First-principles data

LDA predicts that intermetallic TiPdPb in F-43m, no. 216 has a volume of 19.5 Å³/atom.
r2SCAN gives hexaindium heptasulfide in P2_1/m, no. 11 a volume of 23.4 Å³/atom. Experiment gives In6S7 (P21/m) a volume of 22.86 Å³/atom (diffraction).
PBEsol predicts that NbRb3Se3Te in R3m, no. 160 has a volume of 36.0 Å³/atom.
EAM (force field) gives ordered TaW0.25Mo0.75 in Fmmm, no. 69 a volume of 16.7 Å³/atom.
HSE06 gives Zr2TiZn3 in P4/mmm a volume of 17.4 Å³/atom.
PBEsol gives intermetallic Ti8Sn in I4/mmm, no. 139 a volume of 17.0 Å³/atom.
rev-vdW-DF2 gives PtSe3TaTe in Cm, no. 8 a volume of 23.4 Å³/atom.
r2SCAN predicts that SrPd4O8 (strontium palladium oxide) in R-3m, no. 166 (biaxially strained by -1.5% in the (0001) plane) has a volume of 14.9 Å³/atom.
r2SCAN gives As2In3P in Imm2, no. 44 (biaxially strained by -1.6% in the (001) plane) a volume of 27.1 Å³/atom.
PBEsol gives Mg2SeTe5Zn4 in P3m1, no. 156 a volume of 28.5 Å³/atom.
PBEsol predicts that Mn3PtN (manganese platinum nitride) in P-4m2, no. 115 has a volume of 11.3 Å³/atom. In the lab, Mn3PtN (Pm-3m) shows a volume of 12.53 Å³/atom (diffraction).
PBEsol gives Pd6SbTe2 in I4mm (-0.5% biaxial strain in the (001) plane) a volume of 18.5 Å³/atom.